| Compound | Symmetry | System | Theory | Remark | Result | expt. |
|---|---|---|---|---|---|---|
| InTl2Eu2 | Pbam, no. 55 | - | PBE+U | - | cell volume per atom 33.4 Å3/atom | - |
| cubic TiBaO3 | - | under +3.6% shear between [001] and [110] | GW (G0W0@PBE) | - | computed smallest direct gap 2.982 eV | unstrained TiBaO3 (Pm-3m): band gap 3.41 eV (thermal gap from high-temperature equilibrium conductivity (above 600 C), conductivity minimum vs PO2) |
| Mn3CaSi4O12 | Im-3, no. 204 | - | DFT-r2SCAN | - | maximum spin magnetic moment on a single atom 4.560 μB | - |
| monoclinic AlNbO4 | C2/m | -3% biaxial strain in the (001) plane | HSEsol | - | computed smallest direct gap 5.328 eV | - |
| B2 MgPd | - | - | DFT-PBEsol | - | density of electronic states g(E) within roughly 0.2 eV on either side of the Fermi level 0.432 states/eV per atom; Fermi-surface average of vF 6.402 10⁵ m/s | - |
| MoSTe | R3m, no. 160 | - | r²SCAN+rVV10 | - | cell volume per atom 21.3 Å3/atom | - |
| ZnSiN2 | P3m1, no. 156 | (0001) biaxial strain, ε = -1.2% | PET-OMat-S (machine-learned potential) | - | elastic strain energy 3.621 meV/atom; avg. in-plane stress (+ = tension) -4.565 GPa | - |
| AgAuO8Br2 | R3m, no. 160 | - | r²SCAN+D3(BJ) | doubtful: it includes the strain energy of another functional's geometry | formation energy from the elements 0.47 eV atom⁻¹ | - |
| Ti2HfCN2 | P3m1 | - | SevenNet-l3i5 (machine-learned potential) | - | cell volume per atom 10.6 Å3/atom | - |
| SbNbSe4 | P-6m2, no. 187 | - | PBE+D3(BJ) | - | formation energy from the elements -0.37 eV atom⁻¹ | - |
| cubic perovskite PbMoO3 | Pm-3m | at 6 GPa | DFT (LDA) | - | density of electronic states g(E) within roughly 0.2 eV on either side of the Fermi level 0.386 states/eV per atom | - |
| AlCl3 | - | sheet, +1% biaxial strain in its plane | DFT-PBE | without LO-TO splitting | top zone-centre optical mode 467 cm⁻¹ | - |
| GaAlPBi | Pmm2 | - | DFT (LDA) | - | Hill-averaged shear modulus GH 31.11 GPa; Young's modulus E in the Hill approximation 79.69 GPa; Poisson's ratio (Voigt–Reuss–Hill average) 0.281; aggregate compressional wave velocity VP 4.292 km s⁻¹; S-wave velocity of the polycrystalline material 2.369 km s⁻¹; Debye temperature (elastic) 268.0 K | - |
| MoWB8 | C2/m | +2.4% uniaxial strain along [001] | DFT-PBEsol | - | first-shell B bond distance (max.) 1.951 Å; average transverse strain -0.443 % | - |
| Cs2PtI6 | Fm-3m | +0.8% biaxial strain in the (111) plane | DFT-PBEsol | - | elastic strain energy 0.344 meV/atom; avg. in-plane stress (+ = tension) 0.180 GPa | - |
| Al6As2PSb3 | P31m | - | DFT-r2SCAN | - | computed band-gap energy 0.78 eV | - |
| HfZrS4 | P2/m | +2% biaxial strain in the (100) plane, other dimensions held | PBE+D3(BJ) | doubtful | ε(0) 34.9 | - |
| Cs2MoHgF6 | Fm-3m | - | DFT-PBE | - | cell volume per atom 25.2 Å3/atom | - |
| TiWTa2Si4 | Pmm2, no. 25 | - | PET-OMAD-S (machine-learned potential) | - | formation energy from the elements -0.36 eV atom⁻¹ | - |
| B2 PtSc | Pm-3m, no. 221 | - | DFT-PBEsol | - | cell volume per atom 17.4 Å3/atom | volume 17.48 Å³/atom (diffraction) |
| Ti2ZrPb3O9 | Cm, no. 8 | - | PBE0 | - | computed smallest direct gap 4.519 eV | - |
| TiO2 | I-42d | on the lattice of SnO2 | r²SCANh | - | computed band-gap energy 4.91 eV | unstrained TiO2 (phase not stated): band gap 3.2 eV (pure) |
| NiFe3Zr2 | P63/mmc, no. 194 | - | DFT-PBE | - | formation energy from the elements -0.30 eV atom⁻¹ | - |
| ZrTi3O8 | P-4m2, no. 115 | in the Hf3ZrO8 lattice | DFT-PBEsol | - | directional harmonic mean hole mass ⟨1/mh*⟩⁻¹ 1.484 m₀ | - |
| HfKPBr2 | P-6m2, no. 187 | - | DFT-PBE | - | directional harmonic mean hole mass ⟨1/mh*⟩⁻¹ 1.206 m₀ | - |
| MnNi | R-3m | on the lattice of RuNi | DFT-PBEsol | doubtful | density of electronic states g(E) within roughly 0.2 eV on either side of the Fermi level 1.937 states/eV per atom; spin polarisation of the electronic states near the Fermi level 4.52 %; maximum spin magnetic moment on a single atom 1.948 μB | - |
| Nb5Hf3C2N6 | Amm2, no. 38 | (001) biaxial strain, ε = -1% | DFT-r2SCAN | - | a-axis length 4.380 Å; lattice constant b 6.353 Å; unit cell dimension c 12.77 Å; calculated density 10.36 g/cm³; avg. NN distance rNN 2.191 Å; minimum distance from N to its nearest neighbors 2.190 Å | - |
| Nb2TaCN2 | P-6m2, no. 187 | - | rSCAN | - | density of electronic states g(E) within roughly 0.2 eV on either side of the Fermi level 0.388 states/eV per atom | - |
| nickeline (NiAs) | - | (0001) biaxial strain, ε = -3% | DFT-PBE | without LO-TO splitting | top zone-centre optical mode 253 cm⁻¹ | - |
| MoWNb2Si8 | Cmm2, no. 35 | - | DFT-PBEsol | - | formation energy from the elements -0.54 eV atom⁻¹ | - |
| In3P2As | P3m1, no. 156 | - | DFT-PBEsol | - | formation energy from the elements -0.20 eV atom⁻¹ | - |
| PbAu2 | Fd-3m, no. 227 | - | DFT-PBE | - | calculated density 14.94 g/cm³; avg. NN distance rNN 3.035 Å; a-axis length 8.116 Å; average distance from the Pb site to its 16 nearest neighbors 3.402 Å | a = 7.91 Å (C15 (Cu2Mg type)) |